HSE run on monoclinic Li2ZnSiS4 (Pc) finished: theoretical minimum direct band gap = 4.68 eV
HSE run on tetragonal mercury indium selenide (HgIn2Se4) (I-4) finished: theoretical minimum direct band gap = 1.44 eV, theoretical electronic band gap Eg with SOC included = 1.30 eV [measured: band gap 1.58 eV (experimental column of Table 2), band gap 1.45 eV]
HSE run on KSO2Br (Pmmn) finished: theoretical minimum direct band gap = 2.69 eV
HSE run on ZnBe3Te4 (P-43m) finished: theoretical minimum direct band gap = 2.71 eV, theoretical electronic band gap Eg with SOC included = 2.40 eV
HSE run on tetragonal K2SrTa2O7 (I4/mmm) finished: theoretical minimum direct band gap = 4.09 eV, theoretical electronic band gap Eg with SOC included = 3.60 eV [measured: optical gap 3.8 eV (roughly, at an unstated temperature, by diffuse reflectance, on a powder)]
HSE run on Sr2HfS4 (Pbca) finished: theoretical minimum direct band gap = 2.43 eV, theoretical electronic band gap Eg with SOC included = 2.39 eV
r²SCANh run on ZnGa2GeN4 (I-42m) finished: theoretical minimum direct band gap = 2.88 eV, theoretical electronic band gap Eg with SOC included = 2.88 eV, crystal density = 6.15 g/cm^3, E_compound − E_competing phases = 8 meV per atom [measured: ZnGa2GeN4 (alloy, P63mc): band gap 3.02 eV]
HSE run on layered perovskite distrontium titanate finished: theoretical minimum direct band gap = 3.71 eV, theoretical electronic band gap Eg with SOC included = 3.52 eV [measured: band gap 3.52 eV (powder, 295 K, diffuse reflectance)]